Simulation summary

DFT (PBE) predicts that orthorhombic Al<sub>4</sub>Cu<sub>2</sub>CoIr [No. 35] (+0.75% uniaxial strain along [010]) has a theoretical electronic band gap of 0.00 eV.

DFT-LDA gives α-AlLiO<sub>2</sub> [No. 166] a hole eff. mass (directional harmonic avg.) of 1.661 m_e.

MACE-MPA-0 (machine-learned potential) predicts that Ce2ZrO6 [Immm] (+1.5% biaxial strain in the (100) plane, other dimensions held) has a strain energy per atom of 7.740 meV/atom and an average in-plane normal stress (+ tensile, − compressive) of 6.238 GPa.

SevenNet-0 (machine-learned potential) gives PtPdNi2Si4 [Pm] a V/N of 13.8 A^3/atom.

MACE-MPA-0 (machine-learned potential) gives triclinic ZrHf<sub>2</sub>Ge<sub>3</sub>N<sub>8</sub> [No. 1] a compression modulus of 113 GPa.

DFT (PBEsol) gives Ta2O5 [Cmmm] (-1.5% biaxial strain in the (010) plane) a V/N of 13.5 A^3/atom. Experimentally, unstrained Ta2O5 (Pmmm) has a volume of 12.73 Å³/atom (diffraction).

mBJ gives rhombohedral Cd<sub>5</sub>S<sub>4</sub>Se [No. 160] a hole eff. mass (directional harmonic avg.) of 0.624 m_e.

PBE0 predicts that cubic TiSrO<sub>3</sub> [No. 221] (started as Pm-3m) has a theoretical E<sub>g</sub>^dir of 4.532 eV. In the lab, it shows a smallest direct gap of 3.77 eV (cubic perovskite, single crystal, 300 K, spectroscopic ellipsometry).